Calculated properties

Within evGW@r²SCAN, monoclinic LaBiO4 (space group C2/c) is found to have a calculated smallest direct gap of 3.316 eV. Within DSH, Be2Sn2PAs3 (space group C2) (+3% biaxial strain in the (001) plane, other dimensions held) is found to have a calculated smallest direct gap of 1.560 eV. Within DFT-PBEsol, monoclinic Sr6As3ICl2 (space group C2/m) is found to have a volume of 31.8 Å³ per atom. Within DFT-PBEsol, cubic CsK2As (space group Fm-3m) (remark: without LO-TO splitting) is found to have a highest zone-center phonon frequency of 117 cm⁻¹. rhombohedral HfZrCS (space group R3m) was studied in SevenNet-0 (machine-learned potential), where its formation energy equals -1.35 eV per atom. triclinic CuPbGeAs3 (space group P1) was studied in BEEF-vdW, where its density of states within about 0.4 eV of the Fermi level equals 0.207 states/eV per atom. tetragonal Nb3In (space group P4/mmm) was studied in MS-B86bl (remark: doubtful), where its density of states within about 0.2 eV of the Fermi level equals 0.629 states/eV per atom and its mean Fermi velocity equals 3.028 10⁵ m/s. Within WC, MoAs (space group P-6m2) is found to have a density of states within about 0.4 eV of the Fermi level of 0.484 states/eV per atom. tetragonal RbNaZnO2 (space group I4mm) was studied in N12, where its mean electron effective mass equals 0.53 electron masses. rhombohedral W4Nb3 (space group R-3m) was studied in SCAN, where its calculated band gap equals 0.00 eV. tetragonal Ba4H4At3I (space group I4mm) was studied in DFT-PBEsol, where its mean electron effective mass equals 0.46 electron masses. rhombohedral K4CdBi2 (space group R-3m) was studied in DFT-PBEsol, where its formation energy equals -0.34 eV per atom. tetragonal Cu2InAuSn2 (space group P-4m2) was studied in DFT-PBEsol, where its density of states within about 0.2 eV of the Fermi level equals 0.356 states/eV per atom. tetragonal CaGaN (space group P4/mmm) was studied in WC, where its density of states within about 0.2 eV of the Fermi level equals 0.309 states/eV per atom and its mean Fermi velocity equals 6.752 10⁵ m/s. Within HSE12s, rhombohedral Ta2V3Mo (space group R-3m) is found to have a volume of 15.2 Å³ per atom. trigonal TlGeSbCl6 (space group P312) was studied in DFT-r2SCAN, where its hole mass (harmonic mean over directions) equals 0.722 m_e. Within DFT-PBEsol, tetragonal CoRh2Au (space group I-4m2) (remark: without LO-TO splitting) is found to have a highest zone-center phonon frequency of 223 cm⁻¹. monoclinic InGaAs2O8 (space group C2) was studied in DFT-r2SCAN, where its formation energy equals -1.56 eV per atom. Within DFT-HSE06, LiAgIn2Se4 (space group I-4) is found to have a calculated band gap of 1.80 eV. Within DFT-HSE06, TiWRuC (space group P-6m2) is found to have a calculated band gap of 0.00 eV. Within DFT-r2SCAN, In2B5P3As4 (space group R3m) (remark: doubtful: this method may have relaxed the cell to another structure than the given one) is found to have a formation energy of -0.01 eV per atom. rhombohedral Ti2GaC (space group R-3m) was studied in DFT-PBEsol, where its elastic Debye temperature equals 592.3 K. hexagonal FrLaO2 (space group P6_3/mmc) was studied in DFT-HSE06, where its volume equals 21.7 Å³ per atom. In3Ga2Bi5 (space group R3m) (on the lattice of In3Ga2Sb5) was studied in DFT-r2SCAN (remark: without LO-TO splitting), where its highest zone-center phonon frequency equals 201 cm⁻¹. triclinic CuC2NH2Br (space group P-1) (+2.4% (010) biaxial strain) was studied in rev-vdW-DF2, where its volume equals 13.8 Å³ per atom. Experiment gives unstrained CuC2NH2Br (P-1) a volume of 13.89 Å³/atom (120 K, diffraction). Within DFT-r2SCAN, orthorhombic V2MoO8 (space group Cmm2) ([010] axis strained uniaxially by -1.5%) is found to have a lattice constant a of 3.659 Å, a lattice constant b of 18.86 Å, a density of 3.736 g/cm³, a mean distance to the nearest neighbour of 1.718 Å, a shortest distance from Mo to its first shell of neighbours of 1.689 Å and a longest distance from Mo to its first shell of neighbours of 1.890 Å. As measured, V2MoO8 (Cmm2) has a = 3.62, b = 19.4, c = 4.13 Å (diffraction, on the paper's own axes). Within DFT-PBEsol, monoclinic Mg3Zn2S2SeTe2 (space group Cm) (remark: doubtful) is found to have a hole mass (harmonic mean over directions) of 0.617 m_e. Within r²SCAN50, hexagonal Cs2AgAuTe2 (space group P-6m2) ([0001] axis strained uniaxially by -0.5%) is found to have a volume of 36.3 Å³ per atom. rhombohedral InB3P4 (space group R3m) (P = 10 GPa) was studied in GFN1-xTB (tight binding), where its density of states within about 0.2 eV of the Fermi level equals 0.293 states/eV per atom. Within DD-RSH-CAM, tetragonal CaMgSe2 (space group P4/mmm) is found to have a calculated band gap of 2.34 eV. Within DFT-PBEsol, CrTiCN (space group R3m) (at 7.5 GPa) is found to have a density of states within about 0.2 eV of the Fermi level of 0.706 states/eV per atom, a mean Fermi velocity of 2.173 10⁵ m/s, a spin polarisation near the Fermi level of 40.65 % and a largest spin moment on one atom of 0.817 μB. Within revTPSS, SrZnAsH (space group P3m1) is found to have a mean electron effective mass of 0.19 electron masses.